Simulation summary

potassium magnesium arsenide (KMgAs) (P6₃mc), (112̄0) face, 6.7 Å slab by DFT-PBEsol → E_vac − E_VBM 3.79 eV
La2PbS4 (I-42d) by HSE06@PBE → calculated largest gap near E_F 3.579 eV, calculated highest occupied to lowest unoccupied eigenvalue gap 3.579 eV
HfTe2 (P-3m1), sheet, 4 layers by LDA (VWN) → density of states within about 0.2 eV of the Fermi energy 0.297 states/eV per atom
monoclinic lithium metaborate by DFT-PBEsol → lattice parameter a 5.847 Å, unit cell dimension b 4.368 Å, lattice parameter c 6.405 Å; vs lab value: a = 5.853, b = 4.346 Å (monoclinic, infinite BO2 chains, single crystal, P2_1/c setting, single-crystal XRD, on the paper's own axes)
ordered Ta₀.₅Nb₀.₅ (Pm3̄m) by DFT-PBEsol (remark: without LO-TO splitting) → highest optical phonon frequency at Γ 196 cm^-1
B2 YCu by DFT (LDA) → V/N 19.4 Å³ per atom
ε-FeSi-type nickel monosilicide, neutral V_Ni center, 32-atom supercell by DFT-PBEsol → density of states within about 0.4 eV of the Fermi energy 0.374 states/eV per atom
tau-Ni₂₃B₆, neutral V_Ni center (next to 4 Ni), B-rich limit, 29-atom supercell by DFT (r2SCAN) (remark: doubtful: it includes the strain energy of another functional's geometry) → formation energy 0.87 eV
Pt (Fm-3m) by DFT-PBEsol → V/N 15.0 Å³ per atom; vs lab value: volume 15.08 Å³/atom (diffraction)
tantalum niobium vanadium nitride (TaNb₂V₃N₆) (P6̄) by PET-OMat-S (machine-learned potential) → ΔH_f -1.05 eV per atom
zinc silicon nitride (P3m1), Ge_N center (next to 3 Si and 1 Zn), substitution level 1/18 by r²SCAN+D3(BJ) (remark: doubtful: it includes the strain energy of another functional's geometry) → ΔE_sub 4.66 eV
calcium copper phosphide (CaCuP) (P6₃/mmc), neutral Cu_P center, 24-atom supercell, referenced to the pure elements by DFT (r2SCAN) → formation energy 3.53 eV
shandite-type Co₃Pb₂S₂ by DFT-PBEsol → density of states within about 0.4 eV of the Fermi energy 0.717 states/eV per atom, spin polarisation of the electronic states near the Fermi level 4.02 %, maximum atom-resolved spin moment 0.319 Bohr magnetons
ordered BiBr₀.₅I₁.₅Cl, freestanding sheet by DFT-PBEsol → enthalpy of mixing from the two-dimensional end members Bi₂BrI₅ and Bi₂BrCl₅ of the same structure type 4.642 meV atom⁻¹
zirconium tantalum carbide (Zr₃TaC₄) (Pm3̄m), Hf_Zr center, substitution level 1/12 by DFT-PBE → density of states within about 0.4 eV of the Fermi energy 0.231 states/eV per atom
SnSi₂CGe₂(112̄0) surface (P3m1), 3.8 Å slab by DFT-PBEsol → E_vac − E_VBM 4.92 eV